Task: estimate the bond-order (force field) result for zincblende cadmium telluride [F4̄3m] ((001) biaxial strain, ε = -1.2%).
Answer: strain energy E_s 1.495 meV per atom and avg. in-plane stress (+ = tension) -0.590 GPa

Q: What does r2SCAN give for ordered Ge₀.₉Si₀.₁ [I4̄m2] ((001)-plane biaxial strain: +2.4%, cell clamped out of plane) (remark: doubtful: the gap is so narrow that the bands may be crossed or inverted)?
A: The theoretical band-gap energy is 0.08 eV.

Task: estimate the PET-OMat-S (machine-learned potential) result for MgY₄ScRh₂ [R3̄m].
Answer: ΔE_f -0.29 eV per atom

Task: estimate the r2SCAN result for GaAlN2 [P3m1].
Answer: frequency of the lowest Γ-point optical mode (negative values denote imaginary frequencies) 190.3 cm⁻¹

In the lab, unstrained LiGaS2 (Pna21) shows a volume of 19.90 Å³/atom (diffraction).
Task: estimate the PET-OMAD-S (machine-learned potential) result for LiGaS₂ (lithium gallium sulfide) [P2₁] (uniaxial strain ∥ [100]: +1.2%).
Answer: volume 20.0 A^3/atom

Task: estimate the PET-OMat-S (machine-learned potential) result for K₂TaNbO₆ [P4/mmm] (uniaxial strain ∥ [100]: +1.5%).
Answer: frequency of the lowest Γ-point optical mode (negative values denote imaginary frequencies) -252.2 cm⁻¹

Task: estimate the PBE result for Na₄AuCuP₂ [C2/m] ((100)-plane biaxial strain: +3%, cell clamped out of plane).
Answer: nearest-neighbor distance averaged over all atoms 2.663 Å, shortest P–neighbor distance in the first coordination shell 2.252 Å and maximum first-shell P–neighbour separation r_max 2.418 Å

Task: estimate the PBEsol result for ordered Sc₀.₅In₀.₅N [R3̄m].
Answer: m_e* 0.69 m0

Q: What does PBEsol give for Pb₂ZrTiO₆ (PZT 50/50) [Pmm2]?
A: The volume is 13.6 A^3/atom.

Task: estimate the PBEsol result for Li₂TaNbO₆ [R3̄].
Answer: orientationally averaged effective hole mass (harmonic average) 1.687 m0

Q: What does PBEsol give for VSn3O8 [P2]?
A: The ΔE_f is -1.89 eV per atom.

Q: What does PBE give for Fe₂Ir₃PdNi₂ [Pmm2] (remark: not the ground state)?
A: The density is 14.36 g/cm3, the nearest-neighbor distance averaged over all atoms is 2.607 Å, the unit-cell parameter a is 3.771 Å, the unit-cell parameter b is 3.786 Å, the lattice constant c is 7.386 Å and the avg. NN distance at the Ir site (12 neighbors) is 2.659 Å.

Task: estimate the PBEsol result for Ba₂ZrTiO₆ [P4mm].
Answer: volume 13.6 A^3/atom

Q: What does HSE06 give for half-Heusler NbFeBi?
A: The theoretical band-gap energy is 1.30 eV.

Q: What does r2SCAN give for RuCo3Si8 [R-3m] (at 7.5 GPa)?
A: The theoretical band-gap energy is 0.00 eV.

Task: estimate the SevenNet-l3i5 (machine-learned potential) result for Zn₂TaNb₃Ge₄Sb₂ [I4mm].
Answer: ΔE_f -0.11 eV per atom

Q: What does PBE give for Be₂TaVC₂ [P6̄m2] ((101̄0)-plane biaxial strain: +1.5%, cell clamped out of plane)?
A: The D(E) averaged from about 0.2 eV below to about 0.2 eV above E_F is 0.524 states/eV per atom, the strain energy E_s is 6.752 meV per atom and the avg. in-plane stress (+ = tension) is 7.980 GPa.

Q: What does HSE06@PBE give for AlBP₂ [P6̄m2]?
A: The theoretical band-gap energy is 1.35 eV.

Task: estimate the LDA result for ordered Si₀.₂₅Ge₀.₇₅ [P3m1].
Answer: volume 21.2 A^3/atom

Task: estimate the GFN1-xTB (tight binding) result for ordered AlP₀.₂₅As₀.₇₅ [Pmm2].
Answer: G_VRH 30.48 GPa, aggregate Young's modulus Y (VRH) 79.65 GPa, Poisson's ratio from the Hill-averaged bulk and shear moduli 0.306, estimated Vickers hardness (empirical correlation) 4.603 GPa, aggregate compressional wave velocity V_P 5.583 km s⁻¹ and transverse wave speed c_T in a polycrystalline solid 2.950 km s⁻¹

Q: What does MACE-MPA-0 (machine-learned potential) give for ordered PbGe₂.₅Si₂.₅ [Pm] (remark: without LO-TO splitting)?
A: The maximum zone-center phonon frequency (no LO-TO splitting) is 369 cm⁻¹.

Q: What does r2SCAN give for an ultrathin sheet of Bi₂PCl₂I?
A: The ionization energy is 5.22 eV.

Task: estimate the r2SCAN result for CoAgAl5 [Cm] (remark: doubtful: it includes the strain energy of another functional's geometry).
Answer: ΔE_f -0.08 eV per atom

Q: What does PET-MAD-S 1.6 (machine-learned potential) give for Ba₂HfPbO₆ [P4/mmm]?
A: The G_VRH is 88.54 GPa, the aggregate Young's modulus Y (VRH) is 219.2 GPa, the elastic tensor component C11 is 285.1 GPa, the elastic tensor component C12 is 68.43 GPa, the elastic tensor component C13 is 69.58 GPa and the elastic tensor component C33 is 270.2 GPa.